DFT results

compound, space group, system, functional, result, experimental value
rhombohedral B4C, R-3m, -, revTPSS, elastic stiffness c33 527 GPa; elastic stiffness c44 139 GPa; elastic stiffness c66 189 GPa, -
Th2S3, Pnma, -, r²SCAN+rVV10, formation energy per atom -2.3 eV per atom, "formation enthalpy = -2.2453 eV/atom (orthorhombic, 298 K)"
L12 Cu₃Au, -, -, rVV10, lattice parameter a 3.809 angstrom, a = 3.76 Å (Cu3Au type (L1_2))
TmIn₃, "Pm-3m, No. 221", -, B3LYP, volume 25 Å³/atom, volume = 23.72 Å³/atom (diffraction)
tetragonal Mo₅Si₃, "I4/mcm, No. 140", -, r²SCAN0, volume 14 Å³/atom, volume = 14.17 Å³/atom (diffraction)
orthorhombic SiS₂, -, -, HSEsol, lattice parameter a 5.971 angstrom; unit cell dimension b 9.679 angstrom; lattice constant c 5.531 angstrom, "a = 5.564 Å (structure determination, on the paper's own axes)"
Yb2CdS4, Fd-3m, -, r²SCAN0, formation energy per atom -2.0 eV per atom, -
CeSi, Pnma, -, HSE06, volume 25 Å³/atom, volume = 24.42 Å³/atom (diffraction)
Ba₅In₄Te₄S₇, "Imm2, No. 44", -, r²SCAN+D3, lattice parameter a 4.390 angstrom; unit cell dimension b 39.139 angstrom; lattice constant c 7.370 angstrom, "a = 4.376, b = 39.11, c = 7.345 Å (293 K, diffraction, on the paper's own axes)"
Ag2PdO2, Immm, on the r2SCAN structure, G0W0 from r²SCAN, computed electronic band gap 0.9 eV, -
CsCl-type HfRu, -, -, r²SCAN, lattice parameter a 3.231 angstrom, a = 3.225 Å (diffraction)
MgBr2, P-3m1, -, HSE06, computed electronic band gap 5.8 eV, band gap = 8.2 eV
zinc-blende BP, -, -, "MACE-MPA-0 (a learned potential that was trained on PBE), at its own relaxed structure and not DFT's", volume 12 Å³/atom, volume = 11.77 Å³/atom (diffraction)
L12 TiRh₃, -, -, PBE, formation energy per atom -0.6 eV per atom, -
rock-salt CrN, -, -, revPBE, Cr spin moment 2.12 μ_B, "ordered moment = 2.4 μB (for Cr, in the orthorhombic phase below the Néel point, by neutron diffraction)"
LiCrGe₂O₆, "P2₁/c, No. 14", -, HSE06, isotropic modulus of rigidity 64.3 GPa; isotropic modulus of elasticity E 161 GPa; effective isotropic Poisson ratio 0.248; elastic stiffness c11 203 GPa; elastic stiffness c12 84.5 GPa; elastic stiffness c13 65.5 GPa, -